Calculated properties

KBaB5O9 (P21/c) by PBEsol → theoretical bandgap 5.12 eV
rock salt CrN (Fm-3m), single point on the r2SCAN geometry by LC-ωPBE → theoretical bandgap 5.95 eV
perovskite NaOsO3 by HSE06+D3 → incompressibility 178 GPa [experiment: bulk modulus = 152 GPa (orthorhombic perovskite, synchrotron XRD compression to 41 GPa)]
monoclinic KClO3 (P2_1/m) by r2SCAN+D4 → theoretical bandgap 5.93 eV [experiment: band gap = 8.0 eV (reflection and photoemission yield spectra)]